First-principles data

Calculations on Co4HfZrSi4 (C2/m) (-2.4% biaxial strain in the (001) plane) with DFT-PBEsol yield a cell volume per atom of 12.8 Å³/atom.
With SevenNet-0 (machine-learned potential), we obtain for SrFe2OS2 (Pmmn) a lowest zone-center optical phonon frequency (negative if imaginary) of -25.60 cm⁻¹.
With DFT-PBE, we obtain for YScAl4N6 (Cm) (+1.5% biaxial strain in the (001) plane) a cell volume per atom of 10.3 Å³/atom.
Calculations on GaAl2SbAs2 (I-4m2) (at 6 GPa) with DFT-PBE yield a relative volume change of -8.197 %.
When GaAs (F-43m) is measured, the volume is 22.59 Å³/atom (diffraction). With DFT (r2SCAN), we obtain for wurtzite gallium arsenide a cell volume per atom of 22.9 Å³/atom.
With rigid-ion Morse (force field), we obtain for Zn2TiGeO6 (R3) a lowest zone-center optical phonon frequency (negative if imaginary) of 143.1 cm⁻¹.
With DFT-PBEsol, we obtain for defect chalcopyrite zinc gallium selenide (I-4) (+2% biaxial strain in the (001) plane) a cell volume per atom of 24.0 Å³/atom.
Calculations on GaAlN2 (P3m1) (P3m1 order with 33% unlike pairs) with DFT-PBE yield a calculated density of 4.624 g/cm3, a mean NN distance of 1.924 Å, a lattice parameter a of 3.172 Å and a length of lattice vector c of 15.42 Å.
As measured, Al0.25Ga0.75N (alloy) has an optical gap of 4.2 eV (film, nanostructure, 10 K, approximate absorption edge, waveguide layer in GaN quantum dot heterostructure, photoluminescence excitation). With GW (G0W0@PBE), we obtain for Ga3AlN4 (Pm) (-0.75% biaxial strain in the (001) plane) a computed electronic band gap of 3.75 eV.
Experiment gives Bi2Se3 (R-3m) an electron mass of 0.155 m_e. Calculations on guanajuatite (bismuth selenide) with SCAN yield an effective mass of electrons of 0.27 m_0.
With HSE06@PBE, we obtain for B1 barium telluride a computed lowest direct band-gap energy E_dir of 2.608 eV.
With LAK, we obtain for HfCr2N3 (I4/mmm) a mean density of states in a window of roughly ±0.2 eV centred on EF of 0.242 states/eV per atom, a spin polarization near EF of 22.17 % and a max. atomic spin moment ms of 2.923 Bohr magnetons.
Calculations on 2H-silver cobalt oxide with SevenNet-0 (machine-learned potential) (remark: without LO-TO splitting) yield a highest phonon wavenumber at q = 0 (without LO–TO splitting) of 528 cm⁻¹.
Calculations on In3GaAlSb5 (P1) (Cm order with 42% unlike pairs) with PET-OMat-S (machine-learned potential) yield a cell volume per atom of 33.8 Å³/atom.
Calculations on LaAlNb2O8 (C2) with DFT-PBE yield a calculated density of 5.566 g/cm3, a mean NN distance of 1.922 Å, a lattice parameter a of 6.881 Å, a b of 10.53 Å, a length of lattice vector c of 5.058 Å and a lattice angle β of the conventional cell of 128.6 deg.
With DFT-PBE, we obtain for a sheet of Ta2NiSe5 (+3% biaxial strain in its plane) a mean density of states in a window of roughly ±0.2 eV centred on EF of 0.187 states/eV per atom, an E(ε) − E(0) of 13.94 meV atom⁻¹ and a mean in-plane 2D stress (positive = tensile) of 2.019 N/m.